Computed values

* strontium iodide [Pbca]: TM computed band gap 4.11 eV
* β-barium orthotitanate: GAM (remark: doubtful: it includes the strain energy of another functional's geometry) energy of formation -2.69 eV/atom; vs lab value: formation enthalpy = -2243 kJ/mol
* LaAlSi2 [P-3m1]: PET-MAD-S 1.6 (machine-learned potential) energy of formation -0.56 eV/atom
* (100) SnGe3 surface [P2/m], 6.8 Å layer with hydrogen surface passivation: r²SCAN (remark: doubtful: a label or description may not fit the structure that was computed) surface energy relative to the bulk and H2 molecules 0.288 J/m²
* AgSn4 [C2/m]: HSE06 density of states within about 0.4 eV of the Fermi level 0.388 states/eV per atom
* (010) Zr6C5O surface [C2/m], 9.9 Å thick: HSE06 work function 3.40 eV
* La2Y3Bi4Sb [Imm2]: r²SCAN mean distance from Y to its 6 nearest neighbours 3.199 Å
* ZrW4Mo5 [P4/mmm], (110) surface, 8.9 Å film: EAM (force field) surface energy 2.36 J/m2
* zirconium germanate [I41/amd]: rigid-ion Morse (force field) volume 11.8 Å³/atom; vs lab value: ZrGeO4 (I41/a): volume = 10.41 Å³/atom (diffraction)
* PdNiGe [P4/nmm], Sn substituting for Ge, 1 of 8 replaced: vdW-DF3-opt1 substitution energy 0.63 eV
* Ca2ZnGa3Al4 [P-4m2], neutral Ga interstitial, 30-atom supercell, referenced to the pure elements: r2SCAN+D4 defect formation energy 2.33 eV
* (100) HfPtPd2 surface [I4/mmm], 5.9 Å thick: r²SCAN computed band gap 0.00 eV